Computed values

WC-type niobium(III) nitride (#187), at a pressure of 1.5 GPa / AM05 / average volume per atom 10.5 Å³ per atom; vs lab value: NbN (P-6m2) at ambient pressure: volume 10.44 Å³/atom (diffraction)
Hf2MgB6 (R-3m) / PET-OMAD-S (machine-learned potential) / bulk modulus 206 GPa
cubic Li₂RhAl (#216) / PET-OMAD-S (machine-learned potential) / bulk modulus 85 GPa
rock-salt columbium carbide (#225) / DFT-PBE / c44 168.1 GPa / Hill-averaged Poisson ratio 0.225 / polycrystalline longitudinal elastic wave velocity v_l 8.610 km s⁻¹ / speed of sound (shear waves, polycrystal) 5.131 km s⁻¹ / elastic-constant Debye temperature T_D 754.6 K; vs lab value: C44 150 GPa (rock salt, single crystal), Poisson's ratio 0.229, Debye temperature 761 K (calorimetric, per gram-atom basis, average or preferred value, low-temperature heat capacity)
cubic WPdSi (#216) / RPBE / average volume per atom 17.4 Å³ per atom
C (R-3m), +1.2% biaxial strain in the (0001) plane / DFT (LDA) / total energy per atom referenced to zero strain 9.147 meV atom⁻¹ / avg. in-plane stress (+ = tension) 14.40 GPa
Ga2PSb (P3m1) / PET-OMAD-S (machine-learned potential) / average volume per atom 24.1 Å³ per atom
tetragonal ordered Sc₀.₂₅Ga₀.₂₅Al₀.₅N (#111), biaxially strained by +3.6% in the (001) plane / MACE-MPA-0 (machine-learned potential) (remark: without LO-TO splitting) / highest-frequency Γ mode without LO–TO splitting 673 cm-1
tetragonal SnSi₅ (#119) / DFT (LDA) / minimum optical phonon frequency ω_min at the Γ point (imaginary modes negative) 88.26 cm-1
cubic KF (potassium fluoride) (#225), at a pressure of 10 GPa / PET-OMAD-S (machine-learned potential) / average volume per atom 15.4 Å³ per atom; vs lab value: KF (Fm-3m) at ambient pressure: volume 19.11 Å³/atom (diffraction)
CdPb (P4/mmm) / MACE-MPA-0 (machine-learned potential) / average volume per atom 27.8 Å³ per atom
cubic NaLiSe (#216) / DFT-HSE06 (remark: doubtful: it includes the strain energy of another functional's geometry) / alloy formation enthalpy from the Fm3̄m parent compounds Li₂Se and Na₂Se 64.28 meV atom⁻¹
antifluorite Na2Se (Fm-3m) / DFT-PBEsol / lattice parameter a 6.760 Å / ρ_calc 2.687 g/cc / mean nearest-neighbour distance 2.927 Å / smallest first-neighbour distance of sodium 2.927 Å / distance from Na to its farthest first-shell neighbor 2.927 Å; vs lab value: a = 6.81 Å (fluorite, X-ray diffraction), density 2.61 g/cm³ (fluorite, X-ray)
CaF2-type PtGa₂, biaxially strained by -1% in the (110) plane / DFT-PBE (remark: doubtful) / total energy per atom referenced to zero strain 1.998 meV atom⁻¹
BN (P-6m2) / HSE03 / calculated direct band gap 5.573 eV; vs lab value: BN (hexagonal (layered), P63/mmc): smallest direct gap 6.42 eV (film, 300 K, photocurrent excitation spectroscopy)
hexagonal CaGa₂ (#194) / DFT-PBEsol / ρ_calc 4.810 g/cc / mean nearest-neighbour distance 2.755 Å / lattice parameter a 4.452 Å / unit cell dimension c 7.220 Å / mean distance between the gallium site and the 10 closest atoms 2.983 Å; vs lab value: a = 4.471, c = 7.392 Å (Guinier powder XRD)